Simulation summary

[PBEsol] Ge2BiSbTe5 [No. 8], -2.25% equibiaxial strain in (001): calculated bandgap energy = 0.00 eV
[optB88-vdW] WMoSe2Te2 [P-6m2]: m_h* (harmonic average over directions) = 1.079 m_e, G_VRH = 27.88 GPa, polycrystalline Young's modulus (Hill) = 68.51 GPa, c11 = 145.1 GPa, c12 = 36.05 GPa
[BLYP] YGe2 [No. 191]: density of states at the Fermi level = 0.524 states/eV per atom, Fermi-surface average of v_F = 6.042 10⁵ m/s
[bond-order (force field)] ordered CdSe0.5Te0.5 [No. 156] (remark: without LO-TO splitting): highest optical phonon frequency at Γ = 215 cm⁻¹
[GFN1-xTB (tight binding)] InGa5As2N8 [P-42m]: V/N = 13.8 Å³/atom
[PBE+U] EuOs4B4 [No. 86]: a = 7.626 Å, cell length c = 4.017 Å
[PBE+D3(BJ)] monoclinic niobium ditelluride [No. 12]: a = 14.39 Å, b lattice parameter = 3.605 Å, cell length c = 9.205 Å, calculated density = 7.697 g cm⁻³, mean distance to the closest neighbouring atom = 2.740 Å, β angle of the conventional unit cell = 109.4 degrees; vs experiment: a = 19.436, b = 3.645, c = 9.327 Å (single crystal, 295 K, single-crystal XRD, on the paper's own axes), density 7.6 g/cm³
[PET-MAD-S 1.6 (machine-learned potential)] WNbCo6 [No. 123], +2.4% equibiaxial strain in (001): strain-induced change in total energy = 16.25 meV atom⁻¹, mean in-plane stress (negative in compression) = 9.139 GPa
[GFN1-xTB (tight binding)] In4P3As [Cm]: G_VRH = 22.32 GPa, polycrystalline Young's modulus (Hill) = 59.95 GPa, Poisson's ratio (Voigt–Reuss–Hill average) = 0.343, Vickers hardness H_V from an empirical formula = 3.370 GPa, aggregate compressional wave velocity V_P = 4.394 km s⁻¹, shear sound speed (polycrystalline) = 2.148 km s⁻¹
[GW (G₀W₀@PBE)] 2H-tungsten ditelluride: calculated smallest valence-to-conduction band gap at the same k-point = 1.302 eV
[r2SCAN] Na7Ni5AgO10 [No. 8]: net magnetic moment μ = 0.17 μB/atom
[PBE] TiCoP [No. 62]: V/N = 12.2 Å³/atom